tetragonal Ba2UCrO6 in P4/mmm, tetragonal, ordered, space group P4/mmm, 67% unlike pairs
functional: DFT (PBEsol)
maximum local spin moment: 2.677 Bohr magnetons
ΔE relative to the Fm-3m configuration: 74.78 meV atom⁻¹

monoclinic BaCuNiF6 in C2, monoclinic
functional: r2SCAN meta-GGA
maximum local spin moment: 1.761 Bohr magnetons

U3O8 in Cmmm
functional: HSE06 hybrid DFT
maximum local spin moment: 0.844 Bohr magnetons

Mg2V3O8 in C2/m, +3% biaxial strain in the (001) plane
functional: r2SCAN meta-GGA
maximum local spin moment: 0.985 Bohr magnetons
E(ε) − E(0): 11.81 meV atom⁻¹
half-trace of the in-plane stress tensor (compression negative): 6.193 GPa

orthorhombic CrSCl in Pmmn, orthorhombic, biaxial ε∥ = +1%, (001) plane
functional: DFT-LDA
maximum local spin moment: 2.723 Bohr magnetons
magnetocrystalline anisotropy energy (positive for an easy axis): -0.007 meV atom⁻¹
uniaxial magnetocrystalline anisotropy constant Ku (positive for easy axis): -0.058 MJ/m³
element-resolved orbital moment for the most magnetic element: -0.031 Bohr magnetons

Na2MnF6 in P-31m, spins ferromagnetic
functional: TM
maximum local spin moment: 2.685 Bohr magnetons

monoclinic CuCl2 in P21/c, monoclinic
functional: HSE06 hybrid DFT
maximum local spin moment: 0.655 Bohr magnetons
measured: CuCl2 (monoclinic layered, C2/m): ordered moment 0.5 μB (for Cu, 2 K, neutron powder diffraction)

trigonal Cr2Al in P-3m1, trigonal, uud state
functional: OFR2
maximum local spin moment: 0.000 Bohr magnetons
magnetic energy difference ΔE vs. the FM-start calculation: 0.002 meV per Cr atom
measured: Cr2Al (I4/mmm): ordered moment 0.95 μB (for Cr)